Simulation summary

tetragonal Bi2NdO4Cl (P4/mmm) by r2SCAN+rVV10 (remark: 4f moments left out) => total magnetic moment per atom 0.00 μ_B/atom
In5Bi2Te (I4/mcm), (114) surface by r2SCAN+rVV10 => specific surface energy 0.44 J/m2
tetragonal GaZn7Ca2 (P-4m2) by DFT-r2SCAN => volume per atom 18.6 Å^3/atom
tetragonal EuLi2SiSe4 (I-42m), (100) surface by DFT-r2SCAN => ionization potential (IP) 4.51 eV
NiVO4 (C2/m) by DFT-r2SCAN => compression modulus 145 GPa
hexagonal Bi2RuGd6 (P-62m), (10-10) surface by DFT-r2SCAN => electron work function 3.13 eV
orthorhombic CrLaSe3 (Pnma) by r2SCAN+rVV10 => volume per atom 22.4 Å^3/atom
rhombohedral In3S4 (R-3m) by optB86b-vdW => theoretical bandgap 0.00 eV
tetragonal Ga2Ag4Na (P4_2/mnm), (221) surface by DFT-r2SCAN => specific surface energy 0.78 J/m2
high-temperature clinoenstatite (MgSiO3) (C2/c) by DD-RSH-CAM => theoretical Eg^dir − Eg (DD-RSH-CAM) 0.15 eV
MgCoNi (Imma), (001) surface by DFT-r2SCAN => specific surface energy 1.89 J/m2
monoclinic WNiO4 by r2SCAN+U => shear modulus 75 GPa, E 196 GPa
zinc-blende GeSi (F-43m) by DFT-HSE06 => n-type Fermi surface complexity factor Nv*K* from HSE06 8.3, me* (HSE06, lightest direction) 0.28 m0, HSE06 electron effective mass along the heaviest direction 0.28 m0, minimum vertical separation between the two lowest conduction bands near the CBM (HSE06) 0.28 eV, assured electron complexity factor (HSE06) 8.3, assured m*_DOS,e (HSE06) 1.14 m0
monoclinic Ti7Ga2O6 (C2/m), (40-1) surface by DFT-r2SCAN => electron work function 4.25 eV
PbTe3 (P21/m) by r2SCAN+rVV10 => D_calc 6.86 g/cm^3, energy above the convex hull of competing phases 99 meV per atom, cohesive energy per atom 2.80 eV/atom
rhombohedral GaZnPS (R3m) by r2SCANh => theoretical bandgap 2.63 eV
Tm2MgC (R-3m) by DFT-r2SCAN => formation energy -0.38 eV/atom
NaAsTe2 (C2), (201) surface by r2SCAN+rVV10 => specific surface energy 0.26 J/m2
NaTl (Fd-3m) by DFT-r2SCAN => volume per atom 26.2 Å^3/atom; vs measured: volume = 25.97 Å³/atom (diffraction)
orthorhombic W2Ti (Fmmm), (001) surface by DFT-r2SCAN => specific surface energy 2.77 J/m2
chalcopyrite CdSiAs2 by AMSET without the carriers' screening of phonons (r2SCAN's bands fitted to HSE06's, with spin-orbit coupling) => S (AMSET, ne = 10¹⁹ cm⁻³, T = 600 K) -161 μV K⁻¹, polar optical phonon scattering rate of electrons in the pure crystal at 600 K 20.1 per ps, POP share of the total electron scattering rate at 600 K (pure crystal) 93 %
CdP2 (I4122) by r2SCAN+rVV10 => volume per atom 22.1 Å^3/atom; vs measured: CdP2 (Pna21): volume = 23.07 Å³/atom (diffraction)
cubic HgMg3Te4 (P-43m) by HSEsol => theoretical minimum vertical gap between the valence and conduction bands 1.97 eV, theoretical Eg^SOC 1.68 eV, D_calc 4.89 g/cm^3, energy above the convex hull of competing phases 8 meV per atom
orthorhombic Bi2SnSr2 (Cmc2_1), (021) surface by DFT (LDA) => specific surface energy 0.55 J/m2